Simulation summary

| Compound | Space group | Theory | r²SCAN bandgap including SOC [eV] | experiment |
|---|---|---|---|---|
| Ca$_{2}$BN$_{2}$Br | #166 | r2SCAN with spin–orbit coupling | 3.47 | - |
| C$_{10}$H$_{16}$O$_{4}$ | #2 | r2SCAN with spin–orbit coupling | 5.97 | - |
| C$_{15}$H$_{12}$N$_{4}$O | #2 | r2SCAN with spin–orbit coupling | 2.47 | - |
| RbPbAuS$_{2}$ | #67 | r2SCAN with spin–orbit coupling | 0.38 | - |
| TlPF$_{6}$ | #166 | r2SCAN with spin–orbit coupling | 6.03 | - |
| CsLi$_{2}$AcSb$_{2}$ | #164 | r2SCAN with spin–orbit coupling | 0.90 | - |
| CeOsP$_{2}$ | #166 | r2SCAN with spin–orbit coupling | 0.21 | - |
| BiSiTe3 | P-31m | r2SCAN with spin–orbit coupling | 0.25 | BiSiTe3 (R-3): band gap = 0.25 eV (infrared absorption edge) |